Simulation summary

1. Ba6AuInN2 [Amm2]: r2SCAN, from the Fermi surface ⟨ωp⟩ 1.81 eV
2. LiBiO2 [Pccm]: HSE06 calculated minimum direct band gap 3.22 eV
3. CsTlTe [P3m1]: r2SCAN+rVV10 calculated density 5.82 g cm⁻³, energy relative to competing phases 8 meV per atom, E_coh 2.66 eV atom⁻¹
4. lithium calcium silicate (Li2CaSiO4) [I-42m]: at 0 K, r2SCAN largest clamped electro-optic coefficient 0.69 pm/V, max. n³r^S 3.3 pm/V, clamped (n³r/ε)_max with ε along the field 0.28 pm/V
5. ordered SbSI0.5Cl0.5 [Pmc21]: derived from a calculation of effective masses (r2SCAN on HSE06+D3's structure, without spin-orbit coupling) limited conduction-band density-of-states mass md from r²SCAN 1.46 mₑ
6. AuSb8 [P-1], wavelength: 633, thickness: 10: r2SCAN minimum plasma energy over polarizations 2.02 eV, ratio of the second-largest to the largest principal plasma energy 0.45, reflectance at 633 nm 70 %, negative of the ratio of the real to the imaginary part of the permittivity at 633 nm 0.15, CIE L* 88, red–green coordinate a* 0.00
7. SrOsB4 [Cmmm]: a learned potential, at 300 K with vibrations, on a structure that the potential relaxed and DFT didn't V(300 K) from an ML potential including phonons 10.98 Å³ per atom
8. CuAu-type In0.5Ga0.5P: an optimally tuned hybrid (PBE-based, with a spin-orbit correction) calculated band gap indirectness (E_dir − Eg) from the optimally tuned hybrid 0.00 eV
9. KN3 [P2/m]: r2SCAN (remark: without LO-TO splitting) top zone-centre optical mode 2151 cm-1 [measured: KN3 (I4/mcm): highest zone-centre phonon 2002 cm⁻¹ (infrared)]
10. Cu2MgSiSe4 [Pmn21]: HSE06 calculated minimum direct band gap 2.11 eV
11. molybdenum trioxide (MoO3) [Cmcm]: HSE06 calculated minimum direct band gap 2.75 eV [measured: MoO3 (orthorhombic alpha-MoO3, Pnma): smallest direct gap 3.2 eV (nanostructure, diffuse reflectance spectroscopy)]
12. MgCuSn3P5 [C2]: r2SCAN+rVV10 ΔEf -0.22 eV atom⁻¹
13. Mn4Se3S [Pm-3m]: r2SCAN+rVV10 largest atomic magnetic moment 4.35 μB, spontaneous magnetization 0.00 T, lowest energy among non-FM spin configurations, referenced to FM -103 meV per magnetic atom
14. potassium iodate (KIO3) [Pna21]: r2SCAN+rVV10 ΔEf -1.05 eV atom⁻¹ [measured: KIO3 (P1): formation enthalpy -508.4 kJ/mol (298 K)]
15. Hf3Zr3NiTe2 [P-62m]: r2SCAN net spin moment 0.00 μB per atom
16. K2TlPO4 [Imm2]: HSE06 calculated minimum direct band gap 5.04 eV, calculated density 4.41 g cm⁻³, energy relative to competing phases 25 meV per atom
17. TlSr2BiS4 [Cmmm]: r2SCAN+rVV10 ΔEf -1.50 eV atom⁻¹
18. germanium dibromide (GeBr2) [R-3m]: r2SCAN+D4, averaged at 300 K direction-averaged hole mass 1.39 mₑ
19. SrCdSnO4 [P2/m]: HSE06 ΔEf -1.87 eV atom⁻¹
20. lead hexafluorozirconate (PbZrF6) [P2/c]: r2SCAN+rVV10 net spin moment 0.00 μB per atom
21. Li2CaCu2P2 [R-3m]: HSE06 V/N 15.6 Å³ per atom
22. rhombohedral cesium germanium chloride: PBEsol V/N 29.9 Å³ per atom
23. Hg4H2ClF2 [P-1]: r2SCAN+rVV10 ΔEf -0.84 eV atom⁻¹
24. Ti3Ga4 [P4/mbm]: r2SCAN V/N 16.7 Å³ per atom
25. half-Heusler LuNiBi: r2SCAN+rVV10 calculated density 11.64 g cm⁻³, energy relative to competing phases -90 meV per atom, E_coh 4.72 eV atom⁻¹
26. TiW2NiB3 [Cmcm]: r2SCAN+rVV10 maximum plasma frequency over all directions 3.91 eV, ωp,max/ωp,min 1.08
27. beta-oxalic acid: r2SCAN, with a core hole average O 1s binding energy (core-hole method) 530.98 eV, ΔEB of O 1s (max − min over sites) 1.20 eV
28. LiCaAs [Pnma]: HSE06 calculated minimum direct band gap 1.81 eV
29. KAs4O6(N3) [P6/mmm]: r2SCAN+rVV10 (remark: without LO-TO splitting) top zone-centre optical mode 2114 cm-1
30. Zn2NCl [Pna21]: HSE06 calculated bandgap energy 3.51 eV [measured: band gap 3.21 eV]
31. beta-strontium bromide: TASK calculated energy difference ΔEg between the smallest direct and fundamental band gaps in TASK 0.00 eV
32. LaLuAl2O6 [Pmc21]: r2SCAN calculated minimum direct band gap 5.54 eV